Experimentally, Li2SrSnS4 (I-42m) has a band gap of 3.1 eV (powder, optical absorption edge). We ran GW (G₀W₀@PBE) on Li2SrSnS4 (#121) and found that its calculated bandgap is 3.94 eV.
We ran PET-OMat-S (machine-learned potential) on Sc4InAl3N8 (C2/m) and found that its Voigt–Reuss–Hill shear modulus is 132.9 GPa and its Hill Young's modulus E_H is 326.1 GPa.
When HfSnS4 (P2/m) is calculated with DFT (PBE) (remark: doubtful: it includes the strain energy of another functional's geometry), the ΔE_f is -0.88 eV atom⁻¹.
When InGaAl2S6 (#146) is calculated with MACE-MPA-0+D3(BJ) (machine-learned potential) (remark: without LO-TO splitting), the highest phonon wavenumber at q = 0 (without LO–TO splitting) is 370 cm⁻¹.
We ran MACE-MPA-0 (machine-learned potential) on Sc3BiO6 (#155) (R3 ordering, 38% unlike pairs) and found that its bulk modulus K is 139 GPa.
When CuGaCl4 (#10) (same cell size and shape as CuGaBr4) is calculated with r2SCAN meta-GGA, the calculated E_g (direct) is 0.911 eV.
We ran DFT (PBEsol) on InGaAl2N4 (#8) (+4.5% axial strain in the [001] direction) and found that its calculated E_g (direct) is 1.291 eV.
We ran r2SCAN meta-GGA on Sc4YN5 (#166) and found that its mean atomic volume is 12.0 A^3/atom.
When Sr2PbTiO6 (#87) is calculated with MACE-MPA-0+D3(BJ) (machine-learned potential), the lowest optical phonon frequency at Γ (imaginary shown as negative) is -71.55 cm⁻¹.
When HgZnPI (#25) ((001) biaxial strain, ε = +2%) is calculated with DFT (PBEsol), the maximum first-shell bond length around zinc is 2.338 angstrom and the ε_⊥ (normal to the (001) plane) is -2.199 %.
We ran DFT (PBE) on VZn2Ge (P4/mmm) and found that its total magnetic moment per atom is 0.23 μ_B/atom.
When beta-lithium aluminide (+3% axial strain in the [001] direction) is calculated with PBE+D3(BJ) (remark: without LO-TO splitting), the highest phonon wavenumber at q = 0 (without LO–TO splitting) is 385 cm⁻¹.
We ran DFT (PBE) on Hf2TiN3 (I4/mmm) (remark: doubtful: it includes the strain energy of another functional's geometry) and found that its ΔE_f is -1.71 eV atom⁻¹.
When ZnCd3Te4 (#215) (-3.6% axial strain in the [110] direction) is calculated with DFT-LDA, the density is 6.093 g/cm^3, the ⟨d_NN⟩ is 2.667 angstrom, the shortest Zn–neighbor distance in the first coordination shell is 2.602 angstrom, the maximum first-shell bond length around zinc is 2.619 angstrom and the ⟨ε_⊥⟩ is 1.185 %.
Experiment gives LiAlO2 (P41212) a volume of 10.52 Å³/atom (diffraction). We ran DFT (PBEsol) on α-lithium aluminate (#166) and found that its mean atomic volume is 8.0 A^3/atom.
When Hf6AlBSb (P-6) is calculated with DFT (PBE), the DOS near E_F (about ±0.2 eV) is 0.457 states/eV per atom.
We ran PET-OMat-S (machine-learned potential) on EuPd2As2 (P4/mmm) (remark: without LO-TO splitting) and found that its highest phonon wavenumber at q = 0 (without LO–TO splitting) is 208 cm⁻¹.
We ran DFT (PBEsol) on CsCNS (#62) and found that its CBM effective mass is 0.89 m_e.
Experiment gives Nd2CuO4 (I4/mmm) a volume of 13.57 Å³/atom (293 K, diffraction). When Nd2CuO4 (Fmmm) is calculated with MACE-MPA-0 (machine-learned potential), the mean atomic volume is 13.1 A^3/atom.
We ran DFT (PBE) on LiAgCl2 (R-3m) and found that its hole eff. mass (directional harmonic avg.) is 0.986 m_e.
We ran SevenNet-0 (machine-learned potential) on Rb2ThF6 (#189) (same cell size and shape as K2ThF6) and found that its bulk modulus K is 63 GPa.
When SrSnS3 (#62) (+3% axial strain in the [100] direction) is calculated with PBE+D3(BJ), the mean atomic volume is 23.0 A^3/atom.
We ran DFT (PBE) on SiSn (#225) and found that its DOS near E_F (about ±0.2 eV) is 0.548 states/eV per atom, its mean Fermi speed is 12.76 10⁵ m/s and its energy relative to the Cm phase is 232.1 meV atom⁻¹.
When Ba2Ta2O7 (#74) (+2.25% biaxial strain parallel to (010), zero out-of-plane strain) is calculated with DFT (PBE), the strain energy is 13.86 meV atom⁻¹ and the average in-plane stress (σ_xx + σ_yy)/2 (tensile > 0) is 6.554 GPa.